First-principles data

B3LYP run on K3B6O10Br [#160] finished: cell volume per atom = 13.5 Å³/atom [experimental value: volume = 13.08 Å³/atom (293 K, diffraction)]
BLYP run on gamma'-MoC [P63/mmc] finished: stiffness matrix element C33 = 438 GPa, stiffness matrix element C44 = 118 GPa, stiffness matrix element C66 = 162 GPa
RPA run on InCl3 [#12], geometry: r2SCAN-rVV10 finished: cohesive energy = 2.82 eV/atom [experimental value: cohesive energy = 2.92 eV per atom (heats of formation)]
HSE06+D3 run on rock-salt CaSe [Fm-3m] finished: transverse optical phonon frequency at the Γ point = 199 cm^-1 [experimental value: zone-centre TO phonon = 168 cm⁻¹]